First-principles data

Within HSE, Cd2OS (P3m1) is found to have a computed min. direct gap of 0.560 eV.

Within r²SCAN, YInN2 (P4/mmm) is found to have a N(E) within ~0.2 eV of E_F of 0.041 states/eV per atom.

Within MACE-MPA-0 (machine-learned potential), ordered In₀.₇₅Ga₀.₂₅P (R3m) (-1.5% axial strain in the [0001] direction) is found to have a V/N of 25 A^3/atom.

Within GGA-PBE, ordered Sn₀.₂₅Si₁.₂₅Ge₀.₅C (P3m1) ((101̄0) in-plane biaxial strain of +1%) is found to have a unit-cell parameter c of 17.54 Å, a ρ_calc of 4.211 g/cm³, a mean distance to the closest neighbouring atom of 2.001 Å, a shortest bond length from C to its first coordination sphere of 1.879 Å, a maximum distance from C to its first-shell neighbors of 2.067 Å and a strain along the (101̄0) plane normal of -0.541 %.

matlockite-type CaFI was studied in GW (G0W0 from PBE), where its computed min. direct gap equals 6.616 eV.

Within GGA-PBE, BPO₄ (P3₂21) (P = 15 GPa) is found to have a H − H(P3121) of -0.01 meV per atom.

Within DFT-LDA, ZnBi₂O₆ (P4₂/mnm) ((001) in-plane biaxial strain of +3%, no out-of-plane cell relaxation) is found to have a computed bandgap energy of 0.0 eV. Experimentally, unstrained ZnBi2O6 (P42/mnm) has an optical gap of 1.53 eV (diffuse reflectance).

rutile RuO₂ was studied in GFN1-xTB (tight binding), where its K_0 equals 172 GPa. Experiment gives it a bulk modulus of 270 GPa (rutile, isothermal).

Within SCAN, Sr₂SeSO₆ (Pm) is found to have an average electron effective mass of 0.94 m₀.

alpha-NiS ((0001) in-plane biaxial strain of +1%) was studied in GGA-PBE, where its computed bandgap energy equals 0.0 eV. In experiments on unstrained NiS (hexagonal NiAs-type, low-temperature phase, P63/mmc), the band gap is 0.15 eV (single crystal, optical reflectivity).

Within GGA-PBEsol, cubic perovskite SrNbO3 (Pm-3m) (+2.4% biaxial strain in the (001) plane) (remark: doubtful) is found to have a strain energy per atom of 16.93 meV per atom.

brucite-type CdH₂O₂ was studied in rev-vdW-DF2, where its direction-averaged hole mass m_h (harmonic mean) equals 1.176 m₀, its Voigt–Reuss–Hill shear modulus equals 23.97 GPa, its E_Hill equals 61.71 GPa, its stiffness matrix element C11 equals 110.4 GPa and its stiffness matrix element C12 equals 53.48 GPa.